{"formula": "B20 CoGe", "case": "at 5 GPa", "xc": "LDA", "atomic volume [Å³/atom]": 11.3}
{"formula": "ordered Cd0.5Zn0.5Se", "sg": "P-3m1, No. 164", "xc": "optB88-vdW", "atomic volume [Å³/atom]": 25.3}
{"formula": "BaTiO3", "sg": "C2221, No. 20", "case": "under biaxial strain of +1.6% in the (001) plane", "xc": "PET-OMAD-S+D3(BJ) (machine-learned potential)", "atomic volume [Å³/atom]": 13.0, "observed": "unstrained BaTiO3 (R3m): volume = 12.83 Å³/atom (diffraction)"}
{"formula": "Sr2TiSnO6", "sg": "Fm-3m, No. 225", "case": "under biaxial strain of -0.5% in the (110) plane", "xc": "PBE", "atomic volume [Å³/atom]": 12.9}
{"formula": "Ta5WN3", "sg": "Cm, No. 8", "case": "under biaxial strain of -1% in the (100) plane", "xc": "PET-OMAD-S (machine-learned potential)", "atomic volume [Å³/atom]": 12.8}
{"formula": "Zn2SiO4", "sg": "Fd-3m", "xc": "PBEsol", "atomic volume [Å³/atom]": 9.7, "observed": "Zn2SiO4 (R-3): volume = 12.46 Å³/atom (diffraction)"}
{"formula": "β-Sn3N4", "sg": "P63/m, No. 176", "case": "+1% [0001] uniaxial strain", "xc": "CHGNet 0.3.0 (machine-learned potential)", "atomic volume [Å³/atom]": 17.4}
{"formula": "ordered Sn0.25Si0.75O2", "sg": "C2/m, No. 12", "case": "under biaxial strain of -0.5% in the (100) plane", "xc": "SevenNet-0 (machine-learned potential)", "atomic volume [Å³/atom]": 9.0}
{"formula": "SnZnSi2O6", "sg": "C2/c, No. 15", "case": "under biaxial strain of +2.25% in the (100) plane", "xc": "r²SCAN", "atomic volume [Å³/atom]": 13.7}
{"formula": "HfZr2TiSe8", "sg": "P2/m", "case": "+1% biaxial strain in the (100) plane", "xc": "rev-vdW-DF2", "atomic volume [Å³/atom]": 24.5}
{"formula": "TaV4WC6", "sg": "P-6, No. 174", "case": "under biaxial strain of -0.8% in the (0001) plane", "xc": "PET-OMat-S (machine-learned potential)", "atomic volume [Å³/atom]": 9.7}
{"formula": "IrCo2Cu2Al10", "sg": "P4mm, No. 99", "case": "under biaxial strain of +1% in the (001) plane", "xc": "PET-OMAD-S (machine-learned potential)", "atomic volume [Å³/atom]": 15.8}